Computed values

With r2SCAN, we obtain for a (001)-oriented surface of cubic rhodium silicide (P213, cubic) (film thickness 4.7 Å) an E_vac − E_F of 4.6 eV.
Calculations on Cl substituting for Se (6-fold site) in a sheet of Bi2Se3 (under +1% of biaxial strain in its plane, 16.7% Cl) with PBEsol yield an E_vac − E_F of 4.5 eV.
With PBE+D3(BJ), we obtain for a (001)-oriented surface of tetragonal lanthanum dicarbide (I4/mmm, tetragonal) (film thickness 16.3 Å) an E_vac − E_F of 4.1 eV.
Calculations on a (100)-oriented surface of NbSiAs (P4/nmm, tetragonal) (film thickness 7.0 Å) with r2SCAN yield an E_vac − E_F of 4.5 eV.
Calculations on the (001) surface of W2MoSi6 (C222) (13.1 Å film) with LDA yield an E_vac − E_F of 4.5 eV.
Calculations on a (110)-oriented surface of Ti2CN (P4/mmm, tetragonal) (film thickness 8.5 Å) with PBE yield an E_vac − E_F of 3.6 eV.
Calculations on a (101)-oriented surface of LaCo2Ge2 (I4/mmm, tetragonal) (film thickness 3.8 Å) with revPBE yield an E_vac − E_F of 4.0 eV.
Calculations on the (010) surface of W2MoGeSi5 (Fmm2) (20.4 Å film) with LDA yield an E_vac − E_F of 4.6 eV.
With HSE06, we obtain for a (10-10) film of NbN (about 10 Å thick, with Hf for the outermost Nb) (remark: doubtful: this k-mesh is coarse for a metal) an E_vac − E_F of 3.8 eV.
Calculations on a Zn_Bi center in a sheet of BiSbSe3 (site fraction 1/7) with PBEsol (remark: doubtful) yield an E_vac − E_F of 5.5 eV.
With PBEsol, we obtain for a (10-10)-oriented surface of Hf2TiCN2 (P-3m1, trigonal) (film thickness 11.0 Å) an E_vac − E_F of 3.7 eV.
With PBEsol, we obtain for the (001) surface of BiSb (P2/m) (19.2 Å film) an E_vac − E_F of 4.2 eV.
With r2SCAN, we obtain for the (010) surface of NiCu5 (C2/m) (7.5 Å film) an E_vac − E_F of 4.4 eV.
With PBEsol, we obtain for the (001) surface of CoAl5 (P2/m) (6.5 Å film) an E_vac − E_F of 4.2 eV.
Measurements on In (I4/mmm) find a work function of 4.12 eV. Calculations on a (110)-oriented surface of indium (Im-3m, cubic) (film thickness 15.8 Å) with PBE yield an E_vac − E_F of 3.9 eV.
With PBE, we obtain for a (110)-oriented surface of AuInSn2 (P4/mmm, tetragonal) (film thickness 7.3 Å) an E_vac − E_F of 4.2 eV.
Calculations on a (100) film of HfZrSi2 (about 11 Å thick (on the ordered crystal's own axes), with Sc for the outermost Zr) with PBE yield an E_vac − E_F of 3.6 eV.
Experiment gives SiC (4H, P63mc) a work function of 4.5 eV. With optB86b-vdW, we obtain for a (100)-oriented surface of silicon carbide (Ama2, orthorhombic) (film thickness 7.2 Å) an E_vac − E_F of 4.7 eV.
With LDA, we obtain for a (11-20)-oriented surface of InAlAsSb (R3m, rhombohedral) (film thickness 7.8 Å) an E_vac − E_F of 4.2 eV.
Measurements on Ti (hcp, P63/mmc) find a work function of 4.45 eV ((0001) face). With r2SCAN, we obtain for a (0001)-oriented surface of omega-phase titanium (film thickness 6.5 Å) an E_vac − E_F of 3.4 eV.
As measured, Ir (fcc, Fm-3m) has a work function of 5.27 eV. Calculations on the (10-10) surface of hcp Ir (P63/mmc) (9.4 Å film) with PBEsol yield an E_vac − E_F of 5.7 eV.
With BLYP, we obtain for a (010)-oriented surface of TiVSi4 (Amm2, orthorhombic) (film thickness 3.5 Å) an E_vac − E_F of 4.0 eV.
Calculations on a (100)-oriented surface of VW3Ge2Si6 (C2/m, monoclinic) (film thickness 11.8 Å) with PBEsol yield an E_vac − E_F of 4.5 eV.
Calculations on a (10-10) film of AuCuSn2 (thickness ≈ 7 Å) with r2SCAN yield an E_vac − E_F of 4.3 eV.